With DFT (r2SCAN), we obtain for Ag<sub>2</sub>Li [No. 227] an atomic volume of 19.3 Å3/atom.
With AM05, we obtain for TiCu<sub>2</sub>BaS<sub>4</sub> [No. 23] (under 3 GPa pressure) an electron band mass of 0.61 m_e.
With WC, we obtain for IrMo<sub>3</sub>Ta<sub>4</sub> [No. 47] (remark: doubtful: it includes the strain energy of another functional's geometry) a formation energy of -0.31 eV per atom.
With PET-OMat-S (machine-learned potential), we obtain for AlPtNiRu [No. 216] a lowest zone-center optical phonon frequency (negative if imaginary) of 118.2 cm^-1.
Calculations on Pd<sub>3</sub>Pt<sub>2</sub>CoMn<sub>2</sub> [No. 38] with DFT (r2SCAN) yield a magnetization M of 1.45 μ_B/atom.
Calculations on AlGaSTeSe [No. 1] (under biaxial strain of -1.5% in the (100) plane) with rSCAN yield an atomic volume of 26.1 Å3/atom.
Calculations on Hf3SiC [Cmcm] (-2.4% biaxial strain in the (001) plane, other dimensions held) with DFT-PBEsol yield a mean density of states in a window of roughly ±0.2 eV centred on E<sub>F</sub> of 0.531 states/eV per atom, a strain energy per atom of 25.82 meV/atom and a ⟨σ<sub>∥</sub>⟩ (tension positive) of -10.76 GPa.
Calculations on Lu<sub>4</sub>SbSe<sub>3</sub> [No. 139] with DFT-PBEsol yield a single-crystal elastic constant C33 of 219.8 GPa, a single-crystal elastic constant C44 of 16.81 GPa, a ν<sub>VRH</sub> of 0.309, a longitudinal wave velocity of the polycrystalline aggregate of 3.744 km s⁻¹, a transverse acoustic velocity v<sub>T</sub> in polycrystalline form of 1.967 km s⁻¹ and an elastic Debye temperature θ<sub>D</sub> of 230.7 K.
Calculations on Bi8Te3 [R-3m] (at 4 GPa) with DFT (r2SCAN) yield a volume strain ε<sub>V</sub> of -9.380 %.
Calculations on Ta5Os [P4/mmm] with DFT-PBEsol yield a lowest zone-center optical phonon frequency (negative if imaginary) of 82.68 cm^-1.
Calculations on Al<sub>3</sub>Pt<sub>2</sub> [No. 164] (+2.4% axial strain in the [0001] direction) with SCAN yield a calculated band gap of 0.00 eV.
With SevenNet-l3i5 (machine-learned potential), we obtain for SrAu2GeO4 [I222] an atomic volume of 17.6 Å3/atom.
Calculations on WSnCu<sub>6</sub>S<sub>8</sub> [No. 216] with MACE-MPA-0 (machine-learned potential) yield an atomic volume of 20.1 Å3/atom.
Calculations on In<sub>2</sub>La<sub>4</sub>O [No. 139] with hybrid DFT (HSE06) yield a single-crystal elastic constant C33 of 80.73 GPa, a single-crystal elastic constant C44 of 21.17 GPa, a ν<sub>VRH</sub> of 0.280, a longitudinal wave velocity of the polycrystalline aggregate of 3.895 km s⁻¹, a transverse acoustic velocity v<sub>T</sub> in polycrystalline form of 2.152 km s⁻¹ and an elastic Debye temperature θ<sub>D</sub> of 229.2 K.
With DFT-PBEsol, we obtain for Pd<sub>2</sub>CoW<sub>2</sub>Si<sub>4</sub> [No. 156] a formation energy of 0.06 eV per atom.
Calculations on Zn<sub>6</sub>HgCd<sub>3</sub>S<sub>10</sub> [No. 6] with hybrid DFT (HSE06) yield an atomic volume of 22.2 Å3/atom.
Calculations on Pd<sub>2</sub>TiZrSi<sub>2</sub> [No. 115] with DFT-PBEsol (remark: doubtful) yield an electron band mass of 0.83 m_e.
Calculations on Sn<sub>4</sub>PbO<sub>9</sub> [No. 5] with DFT (r2SCAN) yield an electron band mass of 1.41 m_e.
With SG4, we obtain for Zn<sub>3</sub>PdBa [No. 221] an atomic volume of 22.9 Å3/atom.
Calculations on Cd<sub>2</sub>Ni<sub>3</sub>Ir<sub>3</sub> [No. 47] with DFT (LDA) yield a magnetization M of 0.00 μ_B/atom.
Calculations on Al<sub>4</sub>In<sub>2</sub>YTb [No. 123] with DFT (r2SCAN) yield a transverse acoustic velocity v<sub>T</sub> in polycrystalline form of 3.163 km s⁻¹ and an elastic Debye temperature θ<sub>D</sub> of 377.1 K.
With DFT (LDA), we obtain for MgMo<sub>3</sub> [No. 223] (lattice fixed to that of Mo<sub>3</sub>Zn) a mean density of states in a window of roughly ±0.2 eV centred on E<sub>F</sub> of 0.778 states/eV per atom.
When unstrained ZrTe (P-6m2) is measured, the volume is 23.68 Å³/atom (diffraction). Calculations on ZrTe (zirconium monotelluride) [No. 187] (-1.2% axial strain in the [11-20] direction) with r2SCAN-L yield an atomic volume of 24.2 Å3/atom.
With DFT-PBEsol, we obtain for Ta<sub>2</sub>Lu<sub>3</sub>Y<sub>3</sub>O<sub>14</sub> [No. 5] (+2.4% [010]/[001] shear strain) a directional harmonic mean hole mass ⟨1/m<sub>h</sub>*⟩⁻¹ of 1.782 m_e, a strain energy per atom of 2.245 meV/atom and a shear stress of 2.318 GPa.
With DFT (LDA), we obtain for BiSnS [No. 12] a mean density of states in a window of roughly ±0.2 eV centred on E<sub>F</sub> of 0.236 states/eV per atom.
With rVV10, we obtain for Ti<sub>2</sub>S<sub>3</sub>Te [No. 156] (under 2 GPa pressure) a mean density of states in a window of roughly ±0.2 eV centred on E<sub>F</sub> of 0.389 states/eV per atom.
Calculations on Ni<sub>2</sub>IrTa [No. 123] with OFR2 yield a mean density of states in a window of roughly ±0.2 eV centred on E<sub>F</sub> of 0.362 states/eV per atom and a Fermi velocity averaged over the Fermi surface of 2.570 10⁵ m/s.
With DFT (r2SCAN), we obtain for Zn<sub>4</sub>Ag<sub>3</sub>CuLi [No. 44] (under biaxial strain of +0.5% in the (010) plane) an atomic volume of 14.8 Å3/atom.
With DFT-PBEsol, we obtain for Rh3Co2 [Cmmm] a magnetization M of 0.87 μ_B/atom.
With DFT (LDA), we obtain for Re<sub>2</sub>Pt<sub>2</sub>Se<sub>5</sub>Te<sub>3</sub> [No. 156] (remark: doubtful) a magnetization M of 0.00 μ_B/atom.
With hybrid DFT (HSE06), we obtain for Ta<sub>2</sub>Li<sub>2</sub>SeTe<sub>3</sub> [No. 156] (under 4 GPa pressure) a calculated direct gap E<sub>g</sub>,dir of 1.242 eV and a directional harmonic mean hole mass ⟨1/m<sub>h</sub>*⟩⁻¹ of 0.634 m_e.
With r2SCAN+D3(BJ), we obtain for Ti<sub>2</sub>HfSe<sub>6</sub> [No. 162] (P-31m ordering, 33% unlike pairs) a mean density of states in a window of roughly ±0.4 eV centred on E<sub>F</sub> of 0.237 states/eV per atom and a total energy with respect to the P-31m configuration with 67% unlike-atom pairs of 1.665 meV/atom.